[vdW-DF3-opt2] Tl2SeO4 (Pnma): a-axis lattice constant = 7.929 angstrom, cell parameter along the b axis = 6.021 angstrom, length of lattice vector c = 10.926 angstrom; vs measured: a = 7.927, b = 6.086, c = 10.934 Å (291 K, diffraction, on the paper's own axes)
[r²SCAN] B1 potassium bromide: a-axis lattice constant = 6.609 angstrom; vs measured: a = 6.59 Å (298 K)
[HSEsol] Tl3CuNb2Se12 (P21/c): a-axis lattice constant = 9.683 angstrom, cell parameter along the b axis = 13.298 angstrom, length of lattice vector c = 16.726 angstrom, lattice parameter β = 118.35 degrees
[LDA] La3Ni (Pnma): a-axis lattice constant = 6.906 angstrom, cell parameter along the b axis = 9.849 angstrom, length of lattice vector c = 6.352 angstrom
[RPBE] CuCd(SeO3)2 (No. 14) (remark: it relaxed far from the starting structure): a-axis lattice constant = 7.399 angstrom, cell parameter along the b axis = 12.808 angstrom, length of lattice vector c = 7.640 angstrom, lattice parameter β = 96.12 degrees
[LAK] Ba2B10O17 (P-1): a-axis lattice constant = 6.740 angstrom, cell parameter along the b axis = 9.928 angstrom, length of lattice vector c = 10.077 angstrom, unit-cell parameter α = 76.67 degrees, lattice parameter β = 83.10 degrees, lattice angle γ = 73.35 degrees
[r²SCAN] α-beryllium bromide: a-axis lattice constant = 5.768 angstrom, cell parameter along the b axis = 10.746 angstrom, length of lattice vector c = 5.559 angstrom; vs measured: a = 5.569, b = 10.405, c = 5.543 Å (diffraction, on the paper's own axes)
[vdW-DF3-opt2] CsCu2I3 (No. 63): a-axis lattice constant = 10.006 angstrom, cell parameter along the b axis = 13.031 angstrom, length of lattice vector c = 6.219 angstrom; vs measured: a = 10.548, b = 13.172, c = 6.097 Å (diffraction, on the paper's own axes)